Simulation summary

Compound, Symmetry, Case, Method, V/N [A^3/atom], measured
Nb2PtAu, P4/mmm, -, optB88-vdW, 17, -
ordered Cs0.25K0.25Rb0.5LiTe, I4mm, -, r2SCAN meta-GGA, 33, -
Cr4Mg, P-1, -, MACE-MPA-0 (machine-learned potential), 13, -
KGaO2, P6_3/mmc, -, DFT (PBEsol), 12, KGaO2 (Pbca): volume 15.07 Å³/atom (diffraction)
LuIr, P6_3/mmc, [0001] axis strained uniaxially by -1.2%, HSE12s, 21, unstrained LuIr (Pm-3m): volume 18.50 Å³/atom (diffraction)
GaAsO3, R3m, -, DFT-LDA, 12, -
CaPtH4, Immm, -, OFR2, 10, -
AgCuGa2Te3S, Cm, -, HSE06 hybrid DFT, 27, -